compound; space group; system; method; volume [Å3/atom]; measured
VHf3O8; #115; -; DFT (r2SCAN); 10.5; -
MgAgCaSr; #11; -; DFT-PBEsol; 30.7; -
LuK3H2F4; #12; -; DFT-PBEsol; 18.7; -
Cr2ZrS4; C2/m; spins ferromagnetic; DFT-PBEsol; 17.3; -
ZrTe; P-6m2; -1.5% uniaxial strain along [1-100]; DFT (r2SCAN); 24.1; unstrained ZrTe (P-6m2): volume = 23.68 Å³/atom (diffraction)
rhombohedral double perovskite BiBa2SbO6; -; -0.5% biaxial strain in the (0001) plane; hybrid DFT (HSE06); 15.5; unstrained BiBa2SbO6 (R-3): volume = 15.66 Å³/atom (diffraction)
Si6CSn4Ge; #1; -0.5% biaxial strain in the (010) plane; PET-MAD-S 1.6 (machine-learned potential); 22.3; -
SrCuO2; Cmcm; -; DFT (r2SCAN); 13.5; -
SnIn4Ni3; #99; +0.75% uniaxial strain along [110]; DFT (r2SCAN); 18.2; -
paramontroseite VO2; Pnma; -; DFT (r2SCAN); 10.5; volume = 11.21 Å³/atom (diffraction)
InSnBi; P-43m; -; PET-OMat-S (machine-learned potential); 33.1; -
YNbCN; P-6m2; -; PET-MAD-S 1.6 (machine-learned potential); 12.8; -
Fr3CuAg2Bi2; C2/m; -; DFT-PBEsol; 37.6; -
cubic CaRuO3; Pm-3m; -; r2SCAN+rVV10; 11.7; CaRuO3 (Pnma): volume = 11.29 Å³/atom (diffraction)
K2NiF4-type Ca2SiO4; #139; -; hybrid DFT (HSE06); 10.6; Ca2SiO4 (P21/c): volume = 12.33 Å³/atom (diffraction)
MgHg2STe2; Cm; -; PET-OMAD-S (machine-learned potential); 30.6; -
GeSi7; #121; -; DFT (LDA); 20.1; -
cubic perovskite TiSrO3; -; +2.4% biaxial strain in the (111) plane; mBEEF; 12.5; unstrained TiSrO3 (Pm-3m): volume = 11.91 Å³/atom (diffraction)
K4Ca4AsP3; Amm2; -; hybrid DFT (HSE06); 32.0; -
CsAlSe2; Immm; at 8 GPa; DFT-PBEsol; 25.2; -
CrAg2O3; #52; -; PBE+U; 12.6; -
SnGeSSe3; P3m1; +0.8% biaxial strain in the (0001) plane; SevenNet-0+D3(BJ) (machine-learned potential); 23.9; -
Ba3Co2O6; I4/mmm; -; DFT (r2SCAN); 15.0; -
C7H5BrTe2; P21; -; rVV10; 14.7; -